monoclinic tungsten(VI) oxide (space group P2_1/c) (-1.2% biaxial strain in the (100) plane) was studied in MACE-MPA-0 (machine-learned potential), where its energy relative to the unstrained cell equals 1.486 meV/atom and its mean in-plane stress, positive in tension equals -1.391 GPa.
Within PET-OMat-S (machine-learned potential), In2B2P3As (space group Pmm2) (+1.5% biaxial strain in the (100) plane) is found to have a volume of 19 Å³ per atom.
Within r2SCAN meta-GGA, CoIr2Ni5Si8 (space group Pm) is found to have a density of states within about 0.4 eV of the Fermi level of 0.278 states/eV per atom.
La2Ni8InGa (space group P-6m2) was studied in DFT (PBE) (remark: doubtful: the average over energy may be far from the value at the Fermi level itself, and can even change the other way), where its density of states within about 0.4 eV of the Fermi level equals 0.710 states/eV per atom.
Sr2RuNbO6 (space group P4/mmm) was studied in SevenNet-0 (machine-learned potential) (remark: without LO-TO splitting), where its highest zone-center phonon equals 645 cm⁻¹.
Within DFT (PBE), ordered CdSe0.5Te0.5 (space group P3m1) (-1.5% biaxial strain in the (0001) plane) is found to have a volume of 33 Å³ per atom.
Within r2SCAN meta-GGA, CoCuSn2 (space group P-3m1) (-1% biaxial strain in the (11-20) plane) is found to have a lattice constant a of 3.979 Å, a lattice constant c of 5.036 Å, a density of 8.567 g/cm³, a mean distance to the nearest neighbour of 2.546 Å, a shortest distance from Co to its first shell of neighbours of 2.518 Å and a longest distance from Co to its first shell of neighbours of 2.580 Å.
Mg4As2S (space group P4/mmm) was studied in MACE-MPA-0 (machine-learned potential), where its bulk modulus equals 52 GPa.
Within AM05, ordered Hf0.5Ti0.5O2 (space group P-42_1m) is found to have a formation energy of -3.2 eV per atom. In experiments on Hf0.5Ti0.5O2 (orthorhombic alpha-PbO2 type, disordered, Pbcn), the formation enthalpy is -3.513 eV/atom (powder, 298 K, oxide-melt solution calorimetry with tabulated oxide enthalpies).
Nb3WNi4Si4 (space group Pm) (-1.6% biaxial strain in the (001) plane) was studied in DFT (PBEsol), where its lattice constant a equals 6.048 Å, its lattice constant b equals 3.572 Å, its lattice constant c equals 7.116 Å, its density equals 8.747 g/cm³, its mean distance to the nearest neighbour equals 2.372 Å and its shortest distance from Nb to its first shell of neighbours equals 2.590 Å.
Within DFT (PBEsol), ordered Ba0.5Sr0.5ZrO3 (space group Amm2) (-1.5% biaxial strain in the (100) plane) is found to have an electron effective mass of 0.48 electron masses.
MgTi2P2O10 (space group P2_1/c) (+0.75% shear strain between [010] and [100]) was studied in DFT (PBEsol) (remark: doubtful), where its electron effective mass equals 3.21 electron masses.
Within DFT (PBE), NaSr2LaTi4O12 (space group P-42m) (-0.8% biaxial strain in the (001) plane) is found to have an energy relative to the unstrained cell of 1.563 meV/atom and a mean in-plane stress, positive in tension of -2.425 GPa.
Within r2SCAN meta-GGA, ordered Cd0.5Hg0.5S0.5Te0.5 (space group Pmm2) (-1% biaxial strain in the (001) plane) is found to have an energy relative to the unstrained cell of 0.903 meV/atom and a mean in-plane stress, positive in tension of -0.439 GPa.
Within vdW-DF2, SnSi2CGe2 (space group P3m1) is found to have a calculated band gap of 0.0 eV.
Within PBE+D3(BJ), Ga4Al2P3Sb3 (space group Pmm2) (remark: doubtful: the gap is so narrow that the bands may be inverted) is found to have an electron effective mass of 0.15 electron masses.
Within PET-OMAD-S (machine-learned potential), CsCl-type CuPd is found to have a volume of 13 Å³ per atom. In the lab, it shows a volume of 13.34 Å³/atom (diffraction).
Hf3Ti2Si3 (space group P6_3/mcm) was studied in DFT-LDA (remark: doubtful: it includes the strain energy of another functional's geometry), where its formation energy equals -0.9 eV per atom.
Within PET-OMat-S (machine-learned potential), TiMoN2 (space group P6_3/mmc) is found to have a formation energy of -1.0 eV per atom.
Within DFT-LDA, graphite (carbon) (space group P6_3/mmc) (-1% biaxial strain in the (0001) plane) is found to have an energy relative to the unstrained cell of 7.180 meV/atom and a mean in-plane stress, positive in tension of -13.61 GPa.
ordered W0.25Mo0.75 (space group Cmmm) (-4.5% uniaxial strain along [010]) was studied in PET-OMAD-S (machine-learned potential) (remark: without LO-TO splitting), where its highest zone-center phonon equals 259 cm⁻¹.
MnFe2Ni9 (space group P4/mmm) was studied in revPBE, where its density of states within about 0.4 eV of the Fermi level equals 0.788 states/eV per atom, its spin polarisation near the Fermi level equals -35.87 % and its largest spin moment on one atom equals 3.194 μB.
AgInSe2 (space group P3m1) was studied in DFT (PBEsol), where its volume equals 28 Å³ per atom. In experiments on AgInSe2 (I-42d), the volume is 27.27 Å³/atom (diffraction).
4H-ZnS (space group P63mc) (started as P63mc (form 2)) was studied in rSCAN (remark: doubtful: it includes the strain energy of another functional's geometry), where its energy relative to the P63mc (form 1) structure equals 0.89 meV/atom.
ordered CdS0.2Se0.8 (space group R3m) (+3% biaxial strain in the (001) plane, other dimensions held) was studied in HSE06 hybrid DFT, where its calculated smallest direct gap equals 1.461 eV.
IrCo2Ni (space group P4/mmm) was studied in r2SCAN meta-GGA (remark: not the ground state), where its magnetic moment equals 1.3 μB per atom.
Within PBE+D3(BJ), Cu2AsBr (space group P3m1) (+3% uniaxial strain along [11-20], other dimensions held) is found to have a density of states within about 0.2 eV of the Fermi level of 0.371 states/eV per atom, a mean Fermi velocity of 4.856 10⁵ m/s, an energy relative to the unstrained cell of 3.358 meV/atom and a uniaxial stress, positive in tension of 1.640 GPa.
rock-salt cadmium telluride (space group Fm-3m) (-2.25% uniaxial strain along [110]) was studied in DFT (PBEsol), where its density of states within about 0.2 eV of the Fermi level equals 0.427 states/eV per atom, its mean Fermi velocity equals 5.846 10⁵ m/s, its energy relative to the unstrained cell equals 2.153 meV/atom and its uniaxial stress, positive in tension equals -1.152 GPa.
Within rev-vdW-DF2, NbWTe4 (space group P-6m2) (+1% uniaxial strain along [1-100]) is found to have a volume of 26 Å³ per atom.
Within DFT-LDA, MgAg2In (space group Fm-3m) (on the lattice of MgAg2Cd) is found to have a density of states within about 0.2 eV of the Fermi level of 0.192 states/eV per atom and a mean Fermi velocity of 14.57 10⁵ m/s.
ordered TiGaSn0.5Ge0.5 (space group P4mm) (-3.6% biaxial strain in the (001) plane) was studied in DFT (PBE), where its density of states within about 0.2 eV of the Fermi level equals 0.514 states/eV per atom.
Within DFT (PBEsol), VGeSi (space group Fdd2) is found to have a density of states within about 0.2 eV of the Fermi level of 0.615 states/eV per atom.